Simulation summary

According to DFT-PBE, CrGe3La [P6_3/mmc] (no spin) has an average volume per atom of 18.9 Å³ per atom. Experiment gives CrGe3La (P63/mmc) a volume of 19.20 Å³/atom (295 K, diffraction).

According to PET-OMat-S (machine-learned potential), SnSi4C2Ge3 [Cm] has an average volume per atom of 17.3 Å³ per atom.